First-principles data

formula	symmetry	system	functional	remark	result	experimental value
TiZn	P4/nmm	-	DFT-PBEsol	doubtful	density of states within about 0.2 eV of the Fermi energy 0.790 states/eV per atom; average Fermi velocity 2.939 10⁵ m/s	-
BiCuSnTe	R3m	-	DFT-PBEsol	without LO-TO splitting	top zone-centre optical mode 181 cm⁻¹	-
Cs2Na2OAt2	I4/mmm	-	DFT (r2SCAN)	-	mean electronic dielectric constant ε_∞ 3.373; mean long-wavelength refractive index 1.837	-
AuLa₂O₂	I4/mmm	-	OFR2	-	ΔE_f -2.66 eV/atom	-
AgAuGeSe₄Zn	I4̄	-	DFT (r2SCAN)	-	volume per atom 24.6 A^3/atom	-
CdO₆Sr₅	C2/m	-	DFT-PBEsol	without LO-TO splitting	top zone-centre optical mode 432 cm⁻¹	-
rock salt CdO	-	biaxially strained by +0.8% in the (001) plane	DFT-PBEsol	-	volume per atom 13.1 A^3/atom	unstrained CdO (Fm-3m): volume 12.95 Å³/atom (diffraction)
WSiC2	P63mc	-	DFT (r2SCAN)	-	density of states within about 0.2 eV of the Fermi energy 0.328 states/eV per atom	-